Simulation summary

Sc3AlN4 (C2/m, #12), (010) face, 4.6 Å thick by HSEsol => E_vac − E_VBM 4.0 eV
GeSb2S2Te2 (R3m, #160) by HSEsol => calculated maximum bandgap in the neighbourhood of the Fermi energy 0.656 eV, calculated energy gap between occupied and unoccupied states 0.656 eV
Li4NCl (R-3m, #166) by GGA-PBEsol => calculated smallest valence-to-conduction band gap at the same k-point 1.937 eV
HfZrN2 (P-6m2), F substituting for N, 1 in 18 by DFT-LDA => a-axis length 3.128 angstrom, cell parameter along the c axis 5.402 angstrom, average distance from the impurity site to the 6 nearest atoms 2.350 angstrom, ΔV/V (per-atom volumes) 0.690 %
Bi3SbTe3Se3, nanosheet by GGA-PBE (remark: doubtful: it includes the strain energy of another functional's geometry) => ΔE_f -0.3 eV per atom
vanadium(III) oxide chloride (Pmmn, #59), nanosheet, 2L by r2SCAN+rVV10 => largest single-site spin moment (m_max) 1.872 μ_B
Zn2Al5 (C2/m), neutral Al vacancy (next to 10 Al and 2 Zn), 35-atom cell, Zn-rich by GGA-PBE => E_form 0.5 eV
Na2MgPb (P63/mmc, #194), (10-10) face, 4.5 Å thick by TPSS (remark: doubtful: the gap is so narrow that the bands may be crossed or inverted) => calculated energy band gap 0.1 eV; vs experiment: bulk Na2MgPb (P63/mmc): band gap = 0 eV (metallic, no gap)
Zr2GeSi3N8 (R-3m, #166) by revPBE => ΔE_f -0.6 eV per atom
Hg2Al3InSe8 (C2) by PW91 => V/N 28 Å³/atom
InGa3N4 (Cm, #8), (010) face, 4.9 Å thick by optB86b-vdW (remark: doubtful: it includes the strain energy of another functional's geometry) => surface energy σ 1.8 J/m^2
CuAl3 (P-3m1, #164), (10-10) face, 9.7 Å thick by rSCAN => density of states within about 0.2 eV of the Fermi energy 0.299 states/eV per atom
Ge3Si3N8 (P-6) by GGA-PBE => elastic stiffness coefficient c44 81.38 GPa
CdZnTe2, (110)-oriented slab, thickness ≈ 9 Å, Se substituted for the outermost Te by GGA-PBEsol => CBM depth below vacuum 4.2 eV
boron monoarsenide (P63/mmc, #194), nanosheet, 3L by r2SCAN+rVV10 => E_vac − E_VBM 5.2 eV
CuO (P63mc) by MACE-MPA-0 (machine-learned potential) (remark: doubtful: it relaxed to a cell whose proportions differ from the given one's by over 8%) => ΔE_f -0.6 eV per atom; vs experiment: CuO (monoclinic, C2/c): formation enthalpy = -157.3 kJ/mol
M'-yttrium orthotantalate (P2/c, #13) by GGA-PBE (remark: doubtful: it includes the strain energy of another functional's geometry) => ΔE_f -3.2 eV per atom; vs experiment: formation enthalpy = -2067 kJ/mol (M' monoclinic, powder, 298 K, oxide melt solution calorimetry with literature oxide enthalpies)
WMo3S7Te (P3m1), Sb substituting for Mo (site 3 of 3), 1 in 9 by PBE+D3(BJ) => substitution energy E_sub 4.2 eV
MgFeF4 (Cmmm, #65) by GGA-PBEsol => V/N 11 Å³/atom
wurtzite aluminium arsenide, (11-20) face, 4.0 Å thick by GGA-PBE => surface energy σ 0.6 J/m^2
Nb2CS2, sheet by GGA-PBEsol => density of states within about 0.4 eV of the Fermi energy 0.267 states/eV per atom
PtAgCu2 (Pmm2, #25), (110) face, 8.8 Å thick by r²SCAN => WF 4.9 eV
thenardite (anhydrous sodium sulfate), (010) face, 12.2 Å thick by HSE06@PBE => calculated energy band gap 6.1 eV
HfW2TiO8 (Pmmm, #47) by PET-OMat-S (machine-learned potential) (remark: doubtful: it relaxed to a cell whose proportions differ from the given one's by over 8%) => V/N 12 Å³/atom